Relaxed structures from a DFT study of As on La's site in LaAlO3 (R-3c)

They can include metastable forms and reference structures, such as a clean host or a free molecule. Learned potentials proposed many of the starting structures, and made any amorphous part.

A periodic cell (Al16AsLa15O48, charge -1, atomic moments summing to 0.7 μB), relaxed in r2SCAN with forces of up to 0.28 eV/Å left:
80
Lattice="-5.3688 3.0997 8.7405 -5.3688 -3.0997 -8.7405 0 -6.1993 8.7405" pbc="T T T"
Al -5.359 -3.101 -8.706
As -4.921 -2.982 -5.124
Al -8.004 -1.567 -4.398
O -4.156 -2.328 -3.469
O -6.751 -2.479 -3.33
O -5.218 -4.792 -3.114
Al -5.406 -3.131 -2.18
O -5.513 -1.497 -1.19
La -5.392 -6.224 -1.087
O -6.691 -3.93 -1.107
O -3.967 -3.666 -1.077
La -8.059 -1.566 -1.124
La -2.653 -1.512 -1.043
Al -8.049 -4.644 -0.01
O -9.381 -0.962 0.936
O -5.181 -7.712 1.047
O -6.725 -5.562 0.988
O -4.051 -0.922 1
O -1.396 -0.749 1.019
O -4.056 -5.303 1.076
O -7.834 -3.13 1.131
La -5.343 -3.1 1.082
O -2.514 -3.133 1.11
O -6.736 -0.647 1.145
Al -5.356 -6.207 2.178
Al -8.072 -1.575 2.153
Al -2.627 -1.528 2.19
O -6.745 -6.901 3.243
O -5.544 -4.555 3.182
La -2.665 -4.591 3.243
O -9.331 -2.51 3.216
O -4.02 -2.37 3.221
O -2.879 0.041 3.204
O -8.404 0.068 3.189
O -3.925 -6.69 3.34
La -8.051 -4.672 3.255
La -5.308 0.002 3.257
O -1.385 -2.315 3.353
O -6.706 -2.099 3.377
Al -5.36 -3.079 4.355
O -4.032 -4.041 5.344
O -6.784 0.568 5.339
La -5.383 -6.188 5.411
O -9.395 -4.046 5.366
La -2.617 -1.545 5.404
O -7.874 -6.25 5.531
O -2.508 -6.296 5.549
O -1.344 -3.865 5.486
O -6.713 -3.804 5.483
La -8.065 -1.611 5.466
O -5.16 -1.599 5.516
O -4.049 0.844 5.469
Al -8.046 -4.657 6.547
Al -2.683 -4.658 6.544
Al -5.362 -0.015 6.538
O -5.543 1.588 7.544
O -9.373 -5.507 7.602
O -4.01 -5.49 7.589
O -8.233 -3.061 7.575
O -2.843 -3.05 7.565
O -6.682 -0.868 7.593
O -6.688 -5.26 7.729
O -1.328 -5.286 7.724
La -5.326 -3.086 7.654
O -4.006 -0.611 7.742
Al -5.354 -6.178 8.726
Al -8.042 -1.541 8.714
O -6.734 -2.491 9.737
La -8.088 -4.629 9.787
O -5.143 -4.672 9.861
La -2.596 -4.68 9.877
O -4.035 -2.232 9.859
La -5.365 0.044 9.868
Al -5.352 -3.111 10.907
O -6.671 -4.014 11.95
O -5.538 -1.558 11.968
O -4.008 -3.742 12.101
Al -7.997 -4.582 13.082
Al -5.364 0.005 13.089
La -5.326 -3.086 14.2

A periodic cell (Al16AsLa15O48, charge -1, atomic moments summing to 0.7 μB), relaxed in r2SCAN with forces of up to 0.16 eV/Å left:
80
Lattice="-5.3688 3.0997 8.7405 -5.3688 -3.0997 -8.7405 0 -6.1993 8.7405" pbc="T T T"
Al -5.387 -3.115 -8.661
As -5.002 -2.963 -5.006
Al -8.03 -1.584 -4.366
O -6.664 -2.494 -3.415
O -4.128 -2.382 -3.384
O -5.245 -4.818 -3.061
Al -5.428 -3.147 -2.131
O -5.543 -1.497 -1.176
O -6.793 -3.876 -1.12
La -8.088 -1.574 -1.063
La -5.405 -6.248 -1.044
O -4.055 -3.702 -0.977
La -2.663 -1.541 -1.006
Al -2.7 -4.654 0.014
Al -5.385 0.003 0.027
O -9.374 -0.953 0.948
O -6.692 -5.542 0.972
O -4.033 -0.925 0.989
O -5.222 -7.748 1.121
O -4.024 -5.379 1.142
La -5.376 -3.112 1.13
O -1.38 -0.816 1.077
O -7.874 -3.153 1.193
O -2.554 -3.167 1.181
O -6.715 -0.719 1.212
Al -5.382 -6.215 2.216
Al -8.111 -1.574 2.214
Al -2.654 -1.544 2.23
O -6.811 -6.886 3.249
O -5.559 -4.554 3.201
O -9.39 -2.499 3.248
O -4.089 -2.332 3.244
O -2.901 0.044 3.211
O -8.42 0.064 3.229
La -8.072 -4.674 3.293
La -2.685 -4.622 3.28
La -5.338 -0.01 3.29
O -3.994 -6.702 3.428
O -1.443 -2.332 3.437
O -6.767 -2.14 3.461
Al -5.379 -3.098 4.397
Al -0.018 -3.115 4.394
O -4.001 -4.035 5.34
O -6.74 0.579 5.328
O -9.371 -4.056 5.368
La -2.648 -1.57 5.437
La -5.399 -6.194 5.455
O -6.686 -3.875 5.547
O -1.312 -3.942 5.549
La -8.088 -1.616 5.502
O -3.985 0.743 5.547
O -7.9 -6.299 5.599
O -2.545 -6.332 5.608
O -5.201 -1.638 5.591
Al -8.065 -4.676 6.591
Al -2.704 -4.676 6.582
Al -5.386 -0.031 6.582
O -9.448 -5.467 7.624
O -4.089 -5.452 7.601
O -8.241 -3.056 7.591
O -2.86 -3.048 7.578
O -6.769 -0.813 7.609
O -5.543 1.595 7.555
La -5.362 -3.107 7.705
O -6.763 -5.294 7.821
O -1.402 -5.317 7.81
O -4.098 -0.654 7.845
Al -2.704 -1.557 8.77
O -6.702 -2.477 9.73
La -8.124 -4.656 9.846
O -5.178 -4.709 9.928
La -2.624 -4.682 9.917
O -3.993 -2.318 9.928
La -5.391 0.042 9.92
Al -5.373 -3.128 10.949
O -6.75 -3.963 11.962
O -5.548 -1.555 11.98
O -4.084 -3.78 12.198
Al -8.027 -4.61 13.114
La -5.362 -3.11 14.238

A periodic cell (Al16AsLa15O48, charge +2), relaxed in HSE06:
80
Lattice="-5.3688 3.0997 8.7405 -5.3688 -3.0997 -8.7405 0 -6.1993 8.7405" pbc="T T T"
As -6.558 -3.091 -5.47
O -6.594 -2.69 -3.713
O -3.937 -2.237 -3.163
O -5.027 -4.768 -3.105
Al -5.272 -3.16 -2.22
O -5.614 -1.537 -1.253
O -6.735 -3.945 -1.218
La -2.684 -1.572 -1.172
La -5.328 -6.189 -1.097
La -8.053 -1.513 -1.025
O -4.017 -3.686 -0.92
O -5.027 -7.609 0.908
O -3.975 -0.911 0.923
O -6.724 -5.546 1.044
O -9.308 -0.842 0.966
O -7.9 -3.103 1.075
La -5.442 -3.128 1.056
O -2.306 -3.029 1.129
O -6.646 -0.736 1.126
O -4.004 -5.19 1.205
O -1.22 -0.386 1.516
Al -5.272 -6.236 2.123
Al -2.853 -1.651 2.104
Al -8.076 -1.509 2.2
O -6.612 -7.496 3.061
O -9.323 -2.455 3.224
O -3.993 -2.516 3.175
O -3.952 -6.826 3.317
O -5.617 -4.783 3.324
La -2.685 -4.725 3.269
La -8.054 -4.559 3.272
O -6.666 -2.276 3.3
O -7.996 0.007 3.271
La -5.524 0.009 3.272
O -2.955 0.004 3.268
O -1.237 -1.782 3.485
Al -8.075 1.525 4.339
Al -5.379 -3.132 4.363
Al -10.642 -3.045 4.419
O -9.373 -4.086 5.339
O -7.679 -6.248 5.415
La -5.259 -6.212 5.438
O -4.027 -3.959 5.384
La -8.024 -1.516 5.415
O -5.184 -1.512 5.413
O -6.647 0.754 5.415
O -2.529 -6.178 5.465
O -6.712 -3.734 5.548
O -1.354 -3.734 5.497
La -2.789 -1.65 5.603
O -3.975 0.929 5.615
Al -8.035 -4.654 6.54
Al -2.695 -4.65 6.541
Al -5.379 0.022 6.584
O -9.387 -5.595 7.463
O -6.73 -0.889 7.534
O -4.044 -5.504 7.566
O -8.263 -3.091 7.641
La -5.471 -3.095 7.64
O -2.875 -3.093 7.639
O -6.732 -5.295 7.749
O -4.044 -0.684 7.712
O -1.365 -5.341 7.758
O -5.612 1.552 7.79
Al -5.379 -6.205 8.695
Al -8.035 -1.528 8.742
Al -2.695 -1.534 8.738
Al -10.641 -6.12 8.761
La -2.788 -4.536 9.674
O -6.711 -2.445 9.733
La -5.257 0.026 9.838
La -8.026 -4.671 9.863
O -5.184 -4.669 9.866
O -4.027 -2.225 9.896
Al -5.379 -3.053 10.919
O -6.666 -3.909 11.979
O -5.616 -1.404 11.957
O -3.993 -3.672 12.106
Al -2.849 -4.53 13.179
La -5.439 -3.055 14.22

A periodic cell (Al16AsLa15O48, charge +1, net moment 1 μB), relaxed in HSE06 with forces of up to 0.14 eV/Å left:
80
Lattice="-5.3688 3.0997 8.7405 -5.3688 -3.0997 -8.7405 0 -6.1993 8.7405" pbc="T T T"
As -6.337 -3.093 -5.471
O -6.641 -2.62 -3.606
O -3.945 -2.223 -3.156
O -5.061 -4.75 -3.129
Al -5.306 -3.141 -2.227
O -6.736 -3.955 -1.205
La -2.69 -1.567 -1.154
O -5.612 -1.534 -1.217
La -5.338 -6.187 -1.098
La -8.06 -1.516 -1.045
O -4.027 -3.693 -0.934
Al -2.673 -4.631 -0.001
O -5.063 -7.625 0.928
O -6.725 -5.537 1.034
O -9.313 -0.852 0.96
O -3.983 -0.901 0.951
O -7.888 -3.095 1.076
La -5.419 -3.114 1.067
O -2.335 -3.044 1.117
O -6.652 -0.717 1.138
O -4.012 -5.205 1.204
O -1.268 -0.454 1.414
Al -5.305 -6.239 2.143
Al -2.782 -1.614 2.128
Al -8.073 -1.511 2.2
O -6.649 -7.378 3.087
O -9.33 -2.467 3.213
O -4 -2.485 3.171
O -3.955 -6.816 3.323
O -5.613 -4.752 3.321
La -2.691 -4.706 3.268
La -8.057 -4.575 3.274
O -6.672 -2.264 3.313
O -8.003 0.007 3.272
La -5.485 0.007 3.273
O -2.831 0.005 3.271
O -1.277 -1.903 3.457
Al -8.072 1.526 4.341
Al -5.375 -3.121 4.364
Al -10.674 -3.042 4.399
O -9.38 -4.07 5.339
O -7.708 -6.23 5.422
La -5.277 -6.222 5.434
O -4.027 -3.968 5.376
La -8.048 -1.513 5.412
O -5.171 -1.516 5.419
O -6.654 0.737 5.406
O -2.514 -6.181 5.459
O -1.352 -3.741 5.512
O -6.712 -3.725 5.557
La -2.754 -1.621 5.56
O -3.984 0.923 5.59
Al -8.042 -4.651 6.542
Al -2.695 -4.649 6.541
Al -5.377 0.018 6.575
O -9.399 -5.59 7.473
O -6.733 -0.9 7.527
O -4.046 -5.517 7.555
O -8.279 -3.093 7.642
La -5.456 -3.095 7.642
O -2.888 -3.095 7.642
O -1.368 -5.334 7.746
O -4.045 -0.673 7.719
O -6.734 -5.288 7.754
O -5.612 1.544 7.761
Al -5.377 -6.2 8.704
Al -2.695 -1.535 8.739
Al -10.675 -6.14 8.767
La -2.755 -4.567 9.716
O -6.713 -2.451 9.728
La -5.278 0.033 9.841
La -8.049 -4.673 9.861
O -5.171 -4.662 9.856
O -4.027 -2.211 9.908
Al -5.376 -3.063 10.917
O -6.672 -3.927 11.964
O -5.614 -1.438 11.966
O -3.998 -3.702 12.107
Al -2.78 -4.569 13.155
La -5.416 -3.072 14.209

A periodic cell (Al16AsLa15O48), relaxed in HSE06 with forces of up to 0.18 eV/Å left:
80
Lattice="-5.3688 3.0997 8.7405 -5.3688 -3.0997 -8.7405 0 -6.1993 8.7405" pbc="T T T"
As -5.588 -2.697 -6.035
Al -5.377 -6.157 -4.375
Al -2.712 -1.575 -4.383
O -5.218 -4.716 -3.189
O -6.796 -2.399 -3.207
O -4.002 -2.195 -3.148
Al -5.373 -3.115 -2.234
La -5.353 -6.162 -1.143
O -6.695 -4.027 -1.128
La -8.014 -1.58 -1.092
La -2.737 -1.588 -1.13
O -4.014 -3.799 -1.032
O -5.503 -1.595 -1.038
Al -10.684 -0.042 -0.069
Al -5.358 -0.016 -0.009
O -6.708 -5.629 1.047
O -2.438 -2.995 1.004
O -9.361 -0.911 0.962
O -3.951 -0.807 1.036
O -7.845 -3.114 1.093
La -5.381 -3.074 1.065
O -5.073 -7.858 1.249
O -4.038 -5.245 1.198
O -6.666 -0.689 1.173
O -1.247 -0.467 1.44
Al -5.313 -6.123 2.197
Al -8.082 -1.533 2.203
Al -2.708 -1.575 2.262
O -6.622 -7.412 3.1
O -4.089 -2.548 3.111
O -9.379 -2.494 3.195
La -8.103 -4.603 3.296
La -2.644 -4.642 3.308
O -8.098 0.008 3.263
La -5.417 -0.036 3.322
O -3.992 -6.799 3.364
O -5.664 -4.747 3.359
O -1.437 -2.384 3.37
O -6.725 -2.249 3.363
O -2.967 -0.12 3.436
Al -5.38 -3.117 4.376
Al -2.708 1.479 4.41
O -7.807 -6.157 5.332
O -9.383 -3.966 5.407
O -4.023 -3.999 5.375
La -8.126 -1.509 5.396
O -5.11 -1.517 5.412
O -6.721 0.666 5.417
La -5.343 -6.245 5.467
O -2.47 -6.199 5.477
La -2.613 -1.554 5.455
O -1.32 -3.798 5.594
O -6.709 -3.692 5.598
O -4.082 0.997 5.611
Al -8.043 -4.652 6.547
Al -2.682 -4.66 6.563
Al -5.38 -0.007 6.569
O -9.409 -5.589 7.515
O -6.712 -0.97 7.519
O -4.031 -5.55 7.558
La -5.401 -3.071 7.605
O -6.721 -5.38 7.695
O -8.257 -3.171 7.739
O -2.903 -3.124 7.673
O -4.024 -0.66 7.729
O -1.338 -5.32 7.823
O -5.659 1.496 7.764
Al -2.684 -1.56 8.749
Al -8.043 -1.548 8.735
O -5.247 -4.613 9.777
La -2.811 -4.608 9.766
O -6.722 -2.391 9.803
La -7.929 -4.683 9.861
O -4.031 -2.204 9.915
La -5.341 0.005 9.873
Al -5.358 -3.094 10.932
O -6.67 -3.985 11.959
O -3.952 -3.817 12.026
O -5.506 -1.597 12.073
La -5.379 -3.091 14.166

A periodic cell (Al16AsLa15O48, charge -1, net moment 1 μB), relaxed in HSE06:
80
Lattice="-5.3688 3.0997 8.7405 -5.3688 -3.0997 -8.7405 0 -6.1993 8.7405" pbc="T T T"
As -5.685 -2.925 -5.711
Al -5.379 -6.165 -4.372
Al -2.708 -1.574 -4.394
O -5.244 -4.685 -3.232
O -6.817 -2.348 -3.153
O -4.035 -2.168 -3.181
Al -5.375 -3.114 -2.225
La -5.339 -6.178 -1.121
O -6.684 -4.045 -1.12
O -3.99 -3.826 -1.09
La -8.04 -1.559 -1.09
La -2.719 -1.568 -1.141
O -5.478 -1.624 -0.997
Al -5.36 -0.004 -0.01
O -5.097 -7.587 0.865
O -7.904 -3.057 1.031
O -2.447 -2.944 0.952
O -9.278 -0.789 0.953
O -3.913 -0.738 1.036
O -6.767 -5.527 1.144
La -5.403 -3.085 1.059
O -4.052 -5.146 1.203
O -6.626 -0.683 1.211
O -1.19 -0.47 1.489
Al -5.305 -6.206 2.149
Al -2.713 -1.572 2.249
Al -8.078 -1.526 2.2
O -6.57 -7.456 3.118
O -4.113 -2.544 3.076
O -3.914 -6.835 3.247
O -9.418 -2.473 3.155
La -2.669 -4.657 3.284
La -8.087 -4.604 3.272
O -6.753 -2.355 3.327
La -5.419 -0.027 3.31
O -5.609 -4.814 3.416
O -1.47 -2.453 3.352
O -8.017 -0.059 3.353
O -2.988 -0.143 3.469
Al -5.38 -3.121 4.371
Al -2.713 1.491 4.406
O -7.818 -6.123 5.271
O -5.165 -1.473 5.349
La -5.353 -6.243 5.444
O -2.529 -6.158 5.402
O -9.345 -3.891 5.407
O -3.993 -3.9 5.397
La -8.125 -1.515 5.41
La -2.617 -1.556 5.466
O -6.735 0.746 5.492
O -1.297 -3.804 5.622
O -6.681 -3.697 5.626
O -4.095 1.022 5.609
Al -8.044 -4.656 6.54
Al -2.692 -4.662 6.559
Al -5.381 0 6.572
O -9.432 -5.622 7.42
O -4.075 -5.547 7.506
O -6.699 -0.987 7.518
La -5.396 -3.087 7.635
O -6.753 -5.447 7.676
O -2.859 -3.163 7.728
O -4.011 -0.722 7.659
O -1.41 -5.452 7.767
O -8.228 -3.2 7.781
O -5.604 1.467 7.845
Al -10.679 -6.167 8.734
Al -8.044 -1.537 8.736
Al -2.694 -1.556 8.751
O -5.237 -4.575 9.722
La -2.746 -4.621 9.789
O -6.738 -2.34 9.848
La -8.044 -4.693 9.885
O -4.061 -2.163 9.909
La -5.351 0.023 9.861
Al -5.36 -3.096 10.922
O -6.637 -4.021 11.956
O -3.927 -3.848 11.974
O -5.479 -1.627 12.117
La -5.4 -3.086 14.171

A periodic cell (Al16AsLa15O48, charge -2), relaxed in HSE06:
80
Lattice="-5.3688 3.0997 8.7405 -5.3688 -3.0997 -8.7405 0 -6.1993 8.7405" pbc="T T T"
Al -5.38 -3.1 -8.693
As -5.647 -2.603 -5.088
Al -5.38 -6.155 -4.388
O -6.697 -2.469 -3.43
O -5.162 -4.669 -3.235
O -3.858 -2.227 -3.007
Al -5.328 -3.137 -2.153
O -6.755 -4.013 -1.22
La -5.375 -6.212 -1.099
O -5.626 -1.584 -1.106
La -2.654 -1.556 -1.051
La -8.089 -1.544 -1.062
O -4.069 -3.79 -0.966
Al -2.699 -4.66 -0.009
O -5.152 -7.691 1.024
O -6.748 -5.569 1.02
O -9.367 -0.903 0.956
O -4.067 -0.919 0.992
O -1.444 -0.691 1.046
O -7.845 -3.09 1.073
La -5.374 -3.088 1.099
O -2.477 -3.104 1.054
O -4.064 -5.246 1.16
O -6.722 -0.653 1.163
Al -5.329 -6.187 2.145
Al -8.107 -1.522 2.204
Al -2.667 -1.534 2.193
O -4.078 -2.491 3.144
O -6.704 -7.214 3.168
La -2.655 -4.619 3.248
O -9.375 -2.517 3.18
O -3.86 -6.687 3.277
O -5.642 -4.702 3.291
La -8.094 -4.618 3.271
O -8.127 -0.008 3.296
La -5.446 -0.03 3.257
O -3.058 -0.021 3.289
O -1.453 -2.37 3.356
O -6.73 -2.241 3.356
Al -5.38 -3.127 4.371
Al -8.048 1.53 4.353
Al -2.785 1.546 4.361
La -5.307 -6.34 5.363
O -7.813 -6.202 5.418
O -2.448 -6.194 5.446
O -9.396 -3.995 5.379
O -4.023 -4.011 5.351
La -2.65 -1.566 5.39
La -8.09 -1.504 5.414
O -5.123 -1.547 5.44
O -6.642 0.675 5.365
O -6.719 -3.711 5.571
O -1.333 -3.745 5.579
O -3.995 0.919 5.595
Al -8.045 -4.655 6.549
Al -2.702 -4.659 6.544
Al -5.362 -0.01 6.554
O -9.406 -5.573 7.53
O -4.034 -5.592 7.53
O -6.742 -0.927 7.515
La -5.401 -3.11 7.638
O -6.729 -5.306 7.742
O -1.342 -5.297 7.718
O -8.287 -3.125 7.671
O -2.939 -3.124 7.658
O -5.564 1.533 7.657
O -4.061 -0.66 7.752
Al -5.382 -6.206 8.711
Al -2.717 -1.558 8.734
O -6.732 -2.46 9.749
La -2.664 -4.711 9.825
O -5.131 -4.639 9.798
La -8.088 -4.677 9.884
O -4.052 -2.164 9.929
La -5.379 0.08 9.883
Al -5.364 -3.099 10.914
O -6.655 -4.019 11.926
O -5.56 -1.574 12.043
O -4.007 -3.732 12.087
La -5.387 -3.09 14.206

A periodic cell (Al16AsLa15O48, charge +2), relaxed in DD-RSH-CAM with forces of up to 0.18 eV/Å left:
80
Lattice="-5.3688 3.0997 8.7405 -5.3688 -3.0997 -8.7405 0 -6.1993 8.7405" pbc="T T T"
As -6.577 -3.091 -5.47
O -6.598 -2.699 -3.725
O -3.931 -2.243 -3.163
O -5.026 -4.77 -3.103
Al -5.266 -3.166 -2.222
O -5.604 -1.542 -1.257
O -6.734 -3.946 -1.217
La -2.678 -1.569 -1.174
La -5.323 -6.188 -1.098
La -8.048 -1.514 -1.025
O -4.014 -3.693 -0.924
O -5.026 -7.606 0.907
O -3.979 -0.912 0.923
O -6.722 -5.545 1.04
O -9.303 -0.839 0.966
O -7.906 -3.105 1.074
La -5.45 -3.136 1.053
O -2.317 -3.024 1.132
O -6.644 -0.739 1.122
O -3.998 -5.198 1.2
O -1.222 -0.379 1.528
Al -5.266 -6.238 2.119
Al -2.867 -1.653 2.104
Al -8.077 -1.508 2.201
O -6.622 -7.509 3.059
O -9.321 -2.452 3.225
O -4 -2.515 3.173
O -3.95 -6.828 3.315
O -5.61 -4.788 3.32
La -2.68 -4.729 3.27
La -8.05 -4.554 3.27
O -6.666 -2.279 3.302
O -7.986 0.008 3.271
La -5.521 0.009 3.271
O -2.964 0.003 3.267
O -1.246 -1.769 3.485
Al -8.076 1.524 4.338
Al -5.38 -3.133 4.364
Al -10.635 -3.042 4.424
O -9.368 -4.08 5.342
O -7.69 -6.253 5.412
La -5.262 -6.218 5.435
O -4.026 -3.958 5.382
La -8.024 -1.52 5.416
O -5.19 -1.515 5.417
O -6.645 0.755 5.417
O -2.535 -6.176 5.467
O -6.707 -3.745 5.546
O -1.351 -3.734 5.5
La -2.786 -1.65 5.605
O -3.978 0.929 5.613
Al -8.034 -4.654 6.54
Al -2.697 -4.65 6.541
Al -5.379 0.022 6.585
O -9.384 -5.587 7.469
O -6.731 -0.879 7.539
O -4.046 -5.501 7.567
O -8.248 -3.092 7.641
La -5.471 -3.088 7.642
O -2.873 -3.094 7.64
O -6.73 -5.301 7.742
O -4.043 -0.682 7.71
O -1.364 -5.338 7.759
O -5.602 1.558 7.794
Al -5.38 -6.204 8.694
Al -8.033 -1.529 8.741
Al -2.698 -1.534 8.739
Al -10.635 -6.114 8.763
La -2.785 -4.538 9.674
O -6.709 -2.436 9.736
La -5.263 0.023 9.838
La -8.023 -4.669 9.863
O -5.189 -4.667 9.863
O -4.023 -2.229 9.899
Al -5.38 -3.051 10.918
O -6.666 -3.905 11.979
O -5.607 -1.4 11.963
O -4 -3.672 12.109
Al -2.862 -4.528 13.178
La -5.449 -3.049 14.226

A periodic cell (Al16AsLa15O48, charge +1, net moment 1 μB), relaxed in DD-RSH-CAM with forces of up to 0.15 eV/Å left:
80
Lattice="-5.3688 3.0997 8.7405 -5.3688 -3.0997 -8.7405 0 -6.1993 8.7405" pbc="T T T"
As -6.371 -3.092 -5.471
O -6.641 -2.63 -3.625
O -3.936 -2.229 -3.154
O -5.067 -4.751 -3.126
Al -5.302 -3.144 -2.231
O -6.737 -3.953 -1.207
La -2.685 -1.563 -1.156
O -5.601 -1.536 -1.221
La -5.341 -6.187 -1.099
La -8.053 -1.519 -1.042
O -4.025 -3.699 -0.936
O -5.068 -7.624 0.927
O -6.72 -5.537 1.031
O -3.981 -0.897 0.952
O -9.308 -0.849 0.958
O -7.894 -3.099 1.075
La -5.427 -3.118 1.064
O -2.347 -3.038 1.121
O -6.65 -0.721 1.134
O -4.006 -5.213 1.201
O -1.266 -0.448 1.433
Al -5.3 -6.244 2.141
Al -2.792 -1.614 2.127
Al -8.074 -1.51 2.2
O -6.652 -7.396 3.084
O -9.326 -2.466 3.215
O -4.002 -2.478 3.172
O -3.952 -6.815 3.323
O -5.603 -4.755 3.316
La -2.686 -4.709 3.272
La -8.054 -4.574 3.269
O -6.674 -2.269 3.316
O -7.98 0.006 3.272
La -5.49 0.009 3.27
O -2.829 0.005 3.271
O -1.279 -1.881 3.46
Al -8.073 1.525 4.339
Al -5.376 -3.124 4.363
Al -10.671 -3.037 4.401
O -9.375 -4.062 5.34
O -7.719 -6.236 5.42
La -5.279 -6.228 5.427
O -4.026 -3.966 5.376
La -8.055 -1.513 5.409
O -5.18 -1.519 5.422
O -6.651 0.741 5.409
O -2.521 -6.18 5.462
O -1.349 -3.742 5.513
O -6.709 -3.735 5.553
La -2.755 -1.63 5.573
O -3.981 0.918 5.588
Al -8.042 -4.651 6.542
Al -2.694 -4.648 6.542
Al -5.377 0.018 6.576
O -9.398 -5.584 7.477
O -6.735 -0.889 7.53
O -4.051 -5.511 7.555
O -8.267 -3.092 7.642
La -5.459 -3.093 7.642
O -2.89 -3.095 7.642
O -1.368 -5.334 7.749
O -4.048 -0.676 7.72
O -6.736 -5.296 7.751
O -5.6 1.548 7.764
Al -5.377 -6.201 8.703
Al -8.04 -1.531 8.739
Al -2.694 -1.536 8.738
Al -10.671 -6.136 8.771
La -2.755 -4.56 9.706
O -6.709 -2.443 9.731
La -5.279 0.034 9.846
La -8.054 -4.676 9.868
O -5.179 -4.659 9.853
O -4.025 -2.217 9.906
Al -5.376 -3.062 10.918
O -6.673 -3.918 11.964
O -5.604 -1.433 11.968
O -4.001 -3.708 12.108
Al -2.788 -4.567 13.156
La -5.424 -3.066 14.21

A periodic cell (Al16AsLa15O48), relaxed in DD-RSH-CAM with forces of up to 0.12 eV/Å left:
80
Lattice="-5.3688 3.0997 8.7405 -5.3688 -3.0997 -8.7405 0 -6.1993 8.7405" pbc="T T T"
As -5.606 -2.679 -6.053
Al -5.376 -6.156 -4.375
Al -2.713 -1.576 -4.383
O -5.226 -4.72 -3.185
O -6.791 -2.391 -3.203
O -3.994 -2.205 -3.145
Al -5.372 -3.115 -2.235
La -5.35 -6.16 -1.147
O -6.704 -4.018 -1.128
La -8.013 -1.582 -1.094
La -2.737 -1.592 -1.127
O -4.02 -3.808 -1.027
O -5.494 -1.593 -1.039
Al -10.677 -0.042 -0.077
Al -5.359 -0.016 -0.01
O -6.695 -5.621 1.044
O -2.443 -2.99 1.008
O -9.356 -0.909 0.96
O -3.952 -0.8 1.042
O -7.853 -3.117 1.093
La -5.381 -3.074 1.064
O -5.075 -7.856 1.248
O -4.028 -5.254 1.198
O -6.664 -0.697 1.167
O -1.25 -0.458 1.443
Al -5.304 -6.116 2.195
Al -8.083 -1.533 2.204
Al -2.714 -1.577 2.269
O -6.632 -7.416 3.088
O -4.094 -2.541 3.116
O -9.378 -2.493 3.198
La -8.103 -4.603 3.3
La -2.643 -4.645 3.307
O -8.076 0.005 3.266
La -5.419 -0.036 3.322
O -3.995 -6.8 3.369
O -5.657 -4.75 3.356
O -1.44 -2.392 3.371
O -6.728 -2.26 3.361
O -2.962 -0.127 3.445
Al -5.381 -3.119 4.376
Al -2.712 1.473 4.414
O -7.814 -6.161 5.331
O -9.379 -3.961 5.41
O -4.021 -3.992 5.377
La -8.128 -1.504 5.394
O -5.125 -1.52 5.415
O -6.713 0.68 5.419
La -5.344 -6.246 5.464
O -2.477 -6.198 5.479
La -2.616 -1.551 5.457
O -1.321 -3.806 5.591
O -6.705 -3.704 5.594
O -4.077 0.985 5.614
Al -8.042 -4.651 6.546
Al -2.683 -4.661 6.561
Al -5.38 -0.006 6.57
O -9.41 -5.581 7.517
O -6.718 -0.957 7.52
O -4.033 -5.546 7.561
La -5.405 -3.067 7.602
O -6.724 -5.388 7.693
O -8.246 -3.168 7.736
O -2.894 -3.125 7.673
O -4.034 -0.671 7.732
O -1.334 -5.327 7.821
O -5.651 1.499 7.766
Al -2.684 -1.559 8.748
Al -8.041 -1.547 8.734
O -5.256 -4.612 9.775
La -2.819 -4.604 9.758
O -6.713 -2.381 9.8
La -7.931 -4.682 9.861
O -4.022 -2.213 9.919
La -5.342 0.005 9.871
Al -5.359 -3.093 10.932
O -6.676 -3.972 11.957
O -3.961 -3.83 12.03
O -5.497 -1.596 12.071
La -5.377 -3.094 14.163

A periodic cell (Al16AsLa15O48, charge -1, net moment 1 μB), relaxed in DD-RSH-CAM with forces of up to 0.20 eV/Å left:
80
Lattice="-5.3688 3.0997 8.7405 -5.3688 -3.0997 -8.7405 0 -6.1993 8.7405" pbc="T T T"
As -5.691 -2.918 -5.717
Al -5.378 -6.164 -4.372
Al -2.709 -1.575 -4.394
O -5.251 -4.688 -3.228
O -6.813 -2.341 -3.151
O -4.024 -2.177 -3.174
Al -5.374 -3.114 -2.226
La -5.335 -6.174 -1.123
O -6.692 -4.039 -1.122
O -3.995 -3.835 -1.088
La -8.04 -1.56 -1.088
La -2.716 -1.564 -1.137
O -5.471 -1.623 -0.997
Al -5.362 -0.004 -0.012
O -5.094 -7.583 0.859
O -7.912 -3.057 1.03
O -2.456 -2.939 0.957
O -9.274 -0.785 0.955
O -3.918 -0.734 1.045
O -6.758 -5.519 1.139
La -5.405 -3.087 1.058
O -4.045 -5.154 1.201
O -6.626 -0.685 1.206
O -1.191 -0.459 1.493
Al -5.298 -6.205 2.142
Al -8.079 -1.526 2.201
Al -2.721 -1.574 2.255
O -6.576 -7.464 3.108
O -4.115 -2.54 3.082
O -3.913 -6.838 3.248
O -9.413 -2.475 3.16
La -2.668 -4.66 3.285
La -8.086 -4.601 3.274
O -6.75 -2.361 3.321
La -5.42 -0.027 3.312
O -5.601 -4.82 3.411
O -1.47 -2.457 3.351
O -8.009 -0.06 3.355
O -2.99 -0.151 3.478
Al -5.381 -3.122 4.371
Al -2.72 1.485 4.409
O -7.826 -6.129 5.267
La -5.352 -6.247 5.443
O -2.537 -6.156 5.401
O -9.346 -3.888 5.412
O -3.995 -3.898 5.399
La -8.125 -1.515 5.407
O -5.179 -1.477 5.356
La -2.618 -1.558 5.467
O -6.729 0.756 5.493
O -1.299 -3.808 5.619
O -6.678 -3.71 5.62
O -4.09 1.012 5.612
Al -8.044 -4.656 6.538
Al -2.693 -4.662 6.556
Al -5.382 0.001 6.573
O -9.431 -5.614 7.423
O -4.073 -5.544 7.511
O -6.705 -0.974 7.521
La -5.398 -3.083 7.63
O -6.751 -5.453 7.669
O -2.852 -3.163 7.728
O -4.021 -0.73 7.663
O -1.404 -5.452 7.761
O -8.212 -3.197 7.778
O -5.596 1.472 7.848
Al -10.673 -6.16 8.73
Al -2.695 -1.554 8.75
Al -8.044 -1.535 8.737
O -5.246 -4.572 9.719
La -2.748 -4.623 9.785
O -6.73 -2.328 9.845
La -8.045 -4.693 9.886
O -4.051 -2.173 9.913
La -5.353 0.021 9.862
Al -5.363 -3.095 10.922
O -6.643 -4.013 11.951
O -3.935 -3.859 11.976
O -5.473 -1.627 12.117
La -5.403 -3.088 14.169
